Simulation summary

Within r²SCAN+rVV10, TaV$_2$S$_6$ (P$\bar{1}$, No. 2) is found to have a formation energy of -1.12 eV atom⁻¹.
Within r²SCAN, Ba$_8$SrAu$_5$ (C2/m, No. 12) is found to have a formation energy of -0.57 eV atom⁻¹.
Ba$_2$PdSn$_3$ (Fmmm, No. 69) was studied in r²SCAN, where its formation energy equals -0.76 eV atom⁻¹.
Within r²SCAN, Zr$_3$CoRu$_2$ (P4/mmm, No. 123) is found to have a formation energy of -0.58 eV atom⁻¹.
Within r²SCAN, TiTaCAs (P$\bar{6}$m2, No. 187) is found to have a formation energy of -0.89 eV atom⁻¹.
Within r²SCAN, Sc$_3$Pd$_7$ (C2/m, No. 12) is found to have a formation energy of -0.90 eV atom⁻¹.
SrPtRhO$_6$ (P312, No. 149) was studied in r²SCAN, where its formation energy equals -1.24 eV atom⁻¹.
Nb2Co5GaB2 (P4/mbm) was studied in r²SCAN, where its formation energy equals -0.36 eV atom⁻¹.
K$_3$BiZn$_2$O$_6$ (C2/m, No. 12) was studied in r²SCAN, where its formation energy equals -1.47 eV atom⁻¹.
Sr$_3$La$_3$Sn$_4$ (Amm2, No. 38) was studied in r²SCAN, where its formation energy equals -0.79 eV atom⁻¹.
Within r²SCAN, TlH$_3$As$_4$O$_{12}$ (P1, No. 1) is found to have a formation energy of -1.21 eV atom⁻¹.
Within r²SCAN, RbLiZnSe2 (I-4m2) is found to have a formation energy of -1.26 eV atom⁻¹.
Within r²SCAN, Hf$_2$Pd$_2$AlSb (I$\bar{4}$2d, No. 122) is found to have a formation energy of -0.77 eV atom⁻¹.
Within r²SCAN, MnRhIr2 (I4/mmm) is found to have a formation energy of -0.23 eV atom⁻¹.
Within r²SCAN, Nb$_2$Co$_{12}$As$_7$ (P$\bar{6}$, No. 174) is found to have a formation energy of -0.17 eV atom⁻¹.
Within r²SCAN, Pt3Al2 (I4/mmm) is found to have a formation energy of -0.91 eV atom⁻¹.
In the lab, PI3 (hexagonal, P63) shows a formation enthalpy of -10.9 kcal/mol (298 K). Within r²SCAN+rVV10, phosphorus triiodide (P$\bar{3}$1m, No. 162) is found to have a formation energy of -0.01 eV atom⁻¹.
Y$_2$Ga$_5$ (C2/m, No. 12) was studied in r²SCAN, where its formation energy equals -0.67 eV atom⁻¹.
Within r²SCAN+rVV10, Ac2HgO2 (I4/mmm) is found to have a formation energy of -2.65 eV atom⁻¹.
Within r²SCAN, magnesium germanium nitride (Cm, No. 8) is found to have a formation energy of -0.64 eV atom⁻¹.
Within r²SCAN, MnCo4Ge6 (I-42m) is found to have a formation energy of -0.07 eV atom⁻¹.
Within r²SCAN, TiZnInGa (Pmmm, No. 47) is found to have a formation energy of -0.26 eV atom⁻¹.
Y$_6$C$_2$OS$_3$ (C2/m, No. 12) was studied in r²SCAN, where its formation energy equals -1.95 eV atom⁻¹.
Experiment gives K2S2 (P-62m) a formation enthalpy of -432 kJ/mol (powder, 298.15 K, National Bureau of Standards selected value from evaluated thermochemical measurements). Within r²SCAN+rVV10, potassium disulfide (P$\bar{6}$2m, No. 189) is found to have a formation energy of -1.12 eV atom⁻¹.
Within r²SCAN, ZrIn$_2$Sb (P4mm, No. 99) is found to have a formation energy of -0.32 eV atom⁻¹.
Within r²SCAN+U, Sr$_2$CoO$_4$ (P2$_1$/c, No. 14) is found to have a formation energy of -2.28 eV atom⁻¹.
Within r²SCAN+U, NaMoH$_2$F$_8$ (Cccm, No. 66) is found to have a formation energy of -2.43 eV atom⁻¹.
Within r²SCAN, Cs$_3$(SeO$_4$)$_2$ (C2, No. 5) is found to have a formation energy of -1.28 eV atom⁻¹.
Within r²SCAN, Cs$_6$Bi$_4$O$_9$ (P$\bar{1}$, No. 2) is found to have a formation energy of -1.46 eV atom⁻¹.
Within r²SCAN, Cs$_2$NpF$_8$ (I4/mmm, No. 139) is found to have a formation energy of -3.21 eV atom⁻¹.
Within r²SCAN+rVV10, C$_{13}$H$_{11}$BrN$_2$O (P$\bar{1}$, No. 2) is found to have a formation energy of -0.05 eV atom⁻¹.
Within r²SCAN, ordered Mg$_{0.5}$Zn$_{0.5}$S (P$\bar{4}$m2, No. 115) is found to have a formation energy of -1.30 eV atom⁻¹.